Formula & Symmetry & experimental value & Method & Cell volume per atom [Å3/atom] \\
\hline
Co3Ag2Cu2 & No. 107 & - & PBEsol & 12.5 \\
TiRePd5Cu & No. 71 & - & SevenNet-l3i5 (machine-learned potential) & 14.9 \\
Co7Cu3 & Amm2 & - & PBEsol & 10.6 \\
BaSrPBr & R3m & - & r2SCAN & 34.7 \\
TiV3B4 & No. 8 & - & r2SCAN & 9.4 \\
Rb4HfTe4 & No. 121 & - & PBEsol & 44.4 \\
CsRbAg2SSe & No. 6 & - & PET-MAD-S 1.6 (machine-learned potential) & 37.1 \\
TiCo2Al5 & No. 10 & - & r²SCAN+rVV10 & 13.6 \\
Al2AsBi & No. 122 & - & HSE06 & 27.0 \\
Nb2RuCo3 & No. 194 & - & r2SCAN & 13.5 \\
SrCd2N2 & No. 164 & - & PET-MAD-S 1.6 (machine-learned potential) & 16.6 \\
SnSSe & C2/m & - & r²SCAN+D3(BJ) & 24.7 \\
Y6Bi5Te & No. 12 & - & SevenNet-0 (machine-learned potential) & 31.5 \\
Zn3Cd2S4Se & No. 1 & - & HSE06 & 22.6 \\
cubic CoSe2 & - & volume 16.76 Å³/atom (diffraction) & PBEsol & 15.7 \\
Lu4CO3 & No. 221 & - & MACE-MPA-0 (machine-learned potential) & 13.5 \\
Mg2LaPt & No. 63 & - & SevenNet-l3i5 (machine-learned potential) & 23.7 \\
AgAu5Cu & No. 44 & - & PET-OMat-S (machine-learned potential) & 17.1 \\
WMoGe2Si2 & No. 123 & - & r2SCAN & 14.2 \\
Zr5NiZn4 & No. 123 & - & r2SCAN & 17.9 \\
geikielite (MgTiO3) & - & volume 10.26 Å³/atom (diffraction) & MACE-MPA-0 (machine-learned potential) & 10.6 \\
Ti4GeC2Bi & No. 187 & - & r2SCAN & 14.6 \\
Hf3NiC & No. 63 & - & PBEsol & 15.7 \\
WC-type VN & No. 187 & VN (Fm-3m): volume 8.77 Å³/atom (diffraction) & TM & 8.6 \\
ZnN6 & No. 5 & - & PET-OMAD-S (machine-learned potential) & 14.4 \\
BaPtZn3 & No. 36 & - & r²SCAN+D3(BJ)-ATM & 21.5 \\
MnFeCoPd8 & No. 8 & - & PBEsol & 13.9 \\
PtAu & No. 59 & - & HSE06 & 16.3 \\
Zn2PbGeAs4 & No. 5 & - & HSE06 & 24.5 \\
ScZrRuGa & No. 99 & - & PBEsol & 17.3 \\
Rh2Ir3Pt3 & No. 21 & - & HSE06 & 14.2 \\
Be2MgZnGe4N8 & No. 6 & - & HSE06 & 10.4 \\